Simulation summary

CrVO(PO4) (C2/c) by r2SCAN meta-GGA → largest altermagnetic splitting 0.47 eV, mean altermagnetic splitting 0.083 eV, lead of the best altermagnetic order over the best other 6.3 meV per magnetic atom
GaGeN$_5$Si$_2$ (P2$_1$/m) by r2SCAN meta-GGA → net magnetic moment 0.00 μB per atom
BiCl (P-3m1) by HSE06 with spin-orbit coupling → theoretical band gap 0.91 eV
CCrTiV (P4/nmm) by r2SCAN meta-GGA → formation energy -0.42 eV per atom
MgGa2SnO6 (P-1) by r2SCAN meta-GGA → formation energy -2.21 eV per atom
ZrKRb₂TeBrF₄ (I4mm, no. 107) by r2SCAN meta-GGA → volume 28.1 Å³ per atom
IO$_6$RuSr$_2$ (P$\bar{1}$) by r2SCAN+rVV10 → theoretical band gap 0.00 eV
CoLi$_2$NiO$_4$ (C2/c) by r2SCAN+U → volume 8.1 Å³ per atom
Nb2ReN3 (P-62m) by r2SCAN meta-GGA (remark: the magnetic order is undecided) → net magnetic moment 0.00 μB per atom
MgMo$_2$Se$_6$W (Cmcm) by r2SCAN+rVV10 → largest atomic moment 1.76 μB, magnetisation 0.00 T, lead of parallel spins over the best other order -211 meV per magnetic atom
In$_2$SSe$_2$ (Cc) by r2SCAN+rVV10 → shear modulus 14 GPa, Young's modulus 37 GPa
Ni$_2$Sb$_2$Te$_5$ (P1) by r2SCAN+rVV10 → volume 27.1 Å³ per atom
chalcopyrite CuGaSe2 (I-42d) by r2SCAN+rVV10 → volume 21.5 Å³ per atom [expt.: volume = 21.76 Å³/atom (293 K, diffraction)]
AlC$_2$V$_3$ (P6$_3$/mmc) by r2SCAN meta-GGA → theoretical band gap 0.00 eV
BiGaO$_3$ (Pmc2$_1$) by r2SCAN meta-GGA → volume 13.0 Å³ per atom
AlIrO$_3$ (Pc) by r2SCAN meta-GGA (remark: the magnetic order is undecided) → largest atomic moment 0.23 μB, size of the spin polarisation at Fermi level 2 %
InN$_4$Y$_3$ (P2/m) by r2SCAN meta-GGA → net magnetic moment 0.00 μB per atom
C$_2$Mn$_2$SiTa (P6$_3$/mmc), double counting: fixed, bands: r2scan, kelvin: 600 by r2SCAN+DMFT at 600 K with a fixed double counting → magnetic ions' share of the states at the poorer edge of the gap by DMFT, taken as 0 if there is no gap or a wide band sets it 0.00 %
F$_8$SeTi (P2$_1$/c), no spin by r2SCAN+rVV10 → volume 14.3 Å³ per atom
Al$_2$FeGe (P4/nmm), no spin by r2SCAN meta-GGA → density 5.32 g/cm³, cohesive energy 3.97 eV/atom, states at Fermi level 0.112 per eV per atom
Ca3LaAlAs4 (P-6m2) by r2SCAN meta-GGA → volume 26.8 Å³ per atom
PSe$_3$Y (P2$_1$) by r2SCAN+rVV10 → net magnetic moment 0.00 μB per atom
Cr$_2$Ge$_5$Ti$_4$(210) surface (Ibam) by r2SCAN meta-GGA → surface energy 1.75 J/m²
Ti2V11Al3 (Pm-3m) by r2SCAN meta-GGA → net magnetic moment 0.00 μB per atom
LaGa3O6 (I41/acd) by r2SCAN meta-GGA → density 6.05 g/cm³, energy above competing phases 109 meV/atom, cohesive energy 5.37 eV/atom
CrO$_7$RuSb (P1) by r2SCAN+U+rVV10 → theoretical band gap 0.27 eV
Cu$_3$O$_6$Y (P$\bar{1}$) by r2SCAN meta-GGA → formation energy -1.42 eV per atom
Cu$_2$Ge$_2$Zn (P3m1) by r2SCAN meta-GGA → density 6.80 g/cm³, energy above competing phases 26 meV/atom, cohesive energy 3.43 eV/atom, states at Fermi level 0.17 per eV per atom
bismuth oxide (P$\bar{3}$m1), element: O by r2SCAN meta-GGA → mean screening shift of O 1s 0.40 eV
SiY$_4$Zr (Pbcm) by r2SCAN meta-GGA (remark: the magnetic order is undecided) → net magnetic moment 0.32 μB per atom
As$_4$La$_2$Sr$_3$ (P1) by r2SCAN meta-GGA → theoretical least direct gap 0.81 eV
MoNi2Cu (Pmmn) by r2SCAN meta-GGA (remark: the magnetic order is undecided) → largest atomic moment 0.15 μB, magnetisation 0.11 T, size of the spin polarisation at Fermi level 5 %, lead of parallel spins over the best other order 1 meV per magnetic atom